compound; space group; system; method; remark; result; expt.
Cs2TiF6; Fm-3m; -; B3PW91; -; "calculated smallest direct gap 7.519 eV; median energy of the optical transitions 15.46 eV"; -
BaNiGa2; R-3m; -; r²SCAN; -; phonon-limited resistivity at 300 K 39.6 μΩ cm; -
hexagonal ordered Ta₀.₅Nb₁.₅CN; No. 187; -; r²SCAN; -; volume 10.9 Å³ per atom; -
rock-salt CdO; -; +1.6% (001) biaxial strain; r²SCAN; -; "density 8.054 g/cm³; mean distance to the nearest neighbour 2.316 Å; shortest distance from O to its first shell of neighbours 2.316 Å; longest distance from O to its first shell of neighbours 2.391 Å; strain normal to the (001) plane -1.556 %"; unstrained CdO (halite structure, Fm-3m): density = 8.24 g/cm³ (calculated from X-ray cell)
orthorhombic AlY₂N₃; No. 71; +2.4% (010) biaxial strain; r²SCAN; -; calculated smallest direct gap 1.576 eV; -
tetragonal Al₂CaTe₄; No. 125; -; GGA-PBEsol; doubtful; electron effective mass 0.24 electron masses; -
trigonal MoW₂SiC₄; No. 156; -; GGA-PBEsol; -; "density of states within about 0.2 eV of the Fermi level 0.482 states/eV per atom; shear modulus (Hill average) 58.24 GPa; Young's modulus (Hill average) 161.9 GPa; elastic constant C11 321.7 GPa; elastic constant C12 181.8 GPa; elastic constant C13 193.4 GPa"; -
scheelite-type CaMoO4; I41/a; +1% biaxial strain in the (001) plane; SCAN; -; volume 13.0 Å³ per atom; unstrained CaMoO4 (I41/a): volume = 12.99 Å³/atom (298 K, diffraction)
rhombohedral MgB₂GeO₆; No. 148; +4.5% (112̄0) biaxial strain; r2SCAN+rVV10; -; volume 9.2 Å³ per atom; -
monoclinic AgLa₂F₈; No. 12; -; optB88-vdW; -; density of states within about 0.4 eV of the Fermi level 0.251 states/eV per atom; -
YAgSe2; P2/m; -; GGA-PBEsol; -; "density 5.870 g/cm³; mean distance to the nearest neighbour 2.670 Å; lattice constant a 6.753 Å; lattice constant b 4.156 Å; lattice constant c 7.151 Å; β of the conventional cell 90.18 °"; YAgSe2 (orthorhombic, AgErSe2 type, P212121): density = 5.79 g/cm³ (X-ray density)
orthorhombic CuRuZrSc; No. 44; -; HSE12s; -; volume 17.0 Å³ per atom; -